DFT results

Task: estimate the optB88-vdW result for zinc-blende CdO.
Answer: shear modulus (Hill average) 15.26 GPa, Young's modulus (Hill average) 43.59 GPa, elastic constant C11 108.1 GPa, elastic constant C12 97.67 GPa, elastic constant C44 30.17 GPa and Poisson's ratio (Hill average) 0.428

Task: estimate the MS2 result for trigonal GaAl2N3 (P3m1, #156).
Answer: theoretical smallest direct gap 3.230 eV
In experiments on GaAl2N3 (alloy, P63mc), the band gap is 4.87 eV (film, optical transmittance and reflectance).

Q: What does PBEsol give for monoclinic ordered Hf0.5Ti0.5Ge0.5Si1.5 (C2, #5) (biaxially strained by +2.4% in the (001) plane, cell otherwise fixed)?
A: The density of states within about 0.2 eV of the Fermi level is 0.354 states/eV per atom.

Task: estimate the PBEsol result for FePtB2 (I-4m2).
Answer: energy of formation -0.15 eV/atom

Task: estimate the PBEsol result for tetragonal NaBiTi2O6 (P4mm, #99).
Answer: lowest optical phonon at the zone centre (negative if imaginary) 67.27 cm⁻¹, mean electronic relative permittivity 5.840, long-wavelength refractive index (mean over directions) 2.417 and birefringence (extraordinary less ordinary index) -0.099
When Na0.5Bi0.5TiO3 (alloy, R3c) is measured, the refractive index is 2.346 (film, at 2066 nm, ellipsometry).

Q: What does PET-OMAD-S (machine-learned potential) give for orthorhombic Ga3As2Sb (Imm2, #44)?
A: The bulk modulus is 59 GPa.

Q: What does PBE give for trigonal Pb3S2Se (P-3m1, #164)?
A: The lowest optical phonon at the zone centre (negative if imaginary) is 46.37 cm⁻¹.

Q: What does PBEsol give for orthorhombic MnFeNi2 (Cmmm, #65) (-1.2% isotropic strain within the (100) plane)?
A: The density of states within about 0.4 eV of the Fermi level is 1.046 states/eV per atom, the largest spin moment on one atom is 2.744 μB, the energy relative to the unstrained cell is 4.196 meV/atom and the mean in-plane stress, positive in tension is -5.286 GPa.

Q: What does LDA give for MoCu5 (R-3c) (+3% biaxial strain in the (0001) plane)?
A: The volume is 12.2 Å³/atom.

Q: What does PBE give for monoclinic In3V3N8 (Pm, #6) (+1.2% isotropic strain within the (001) plane)?
A: The longest distance from N to its first shell of neighbours is 2.296 Å and the strain normal to the (001) plane is -1.467 %.

Task: estimate the PBE result for orthorhombic MnB12CAs (Ima2, #46).
Answer: energy of formation -0.01 eV/atom

Task: estimate the HSEsol result for a 2D sheet of ordered InSbS1.5Te1.5 (remark: doubtful: the k-points may have missed a band edge, or a crossing of bands).
Answer: ionization energy 5.35 eV

Task: estimate the PBEsol result for tetragonal AgO (P42/mmc, #131) (+1.6% isotropic strain within the (001) plane).
Answer: lowest optical phonon at the zone centre (negative if imaginary) 121.7 cm⁻¹

Task: estimate the PBEsol result for In2AlAs3 (Imm2) (on the lattice of In2AlP3).
Answer: lowest optical phonon at the zone centre (negative if imaginary) 38.81 cm⁻¹

Q: What does rev-vdW-DF2 give for rhombohedral GeBiSbS4 (R3m, #160)?
A: The density is 5.274 g/cm³, the mean distance to the nearest neighbour is 2.682 Å, the lattice constant a is 3.910 Å, the lattice constant c is 37.92 Å and the mean distance from the S site to its first shell of neighbours is 2.823 Å.

Task: estimate the PBEsol result for hexagonal ZrSiC2 (P63mc, #186).
Answer: energy of formation 0.02 eV/atom

Task: estimate the LAK result for cubic Laves phase CaAl2 (pressurized to 2 GPa).
Answer: density of states within about 0.2 eV of the Fermi level 0.391 states/eV per atom

Task: estimate the PBE+U result for orthorhombic CsCaVF7 (Cmcm, #63).
Answer: largest spin moment on one atom 1.010 μB

Task: estimate the MACE-MPA-0 (machine-learned potential) result for hexagonal BaMnO3 (P63mc, #186) (biaxially strained by +1.5% in the (0001) plane, cell otherwise fixed).
Answer: energy relative to the unstrained cell 3.649 meV/atom and mean in-plane stress, positive in tension 2.552 GPa

Task: estimate the WC result for orthorhombic BaPbZr2O6 (Amm2, #38) (biaxially strained by +2.4% in the (001) plane, cell otherwise fixed).
Answer: theoretical band gap 3.17 eV

Q: What does PBE+D3(BJ) give for orthorhombic ordered W0.25Mo0.75Se2 (Pmm2, #25) ([100]–[010] shear strain: +1.2%)?
A: The theoretical band gap is 0.74 eV.

Q: What does r2SCAN give for spinel CdCr2S4 (Fd-3m) (spins ferromagnetic)?
A: The largest spin moment on one atom is 3.015 μB.
Measurements on CdCr2S4 (normal cubic spinel, Fd-3m) find an ordered moment of 3 μB (single crystal, for Cr, 2 K, SQUID magnetometry).

Q: What does r2SCAN give for monoclinic YPbCo3O7 (Cm, #8)?
A: The largest spin moment on one atom is 2.860 μB.

Q: What does SevenNet-l3i5 (machine-learned potential) give for orthorhombic CuCoPtNi (Pmmm, #47)?
A: The shear modulus (Hill average) is 73.62 GPa and the Young's modulus (Hill average) is 197.6 GPa.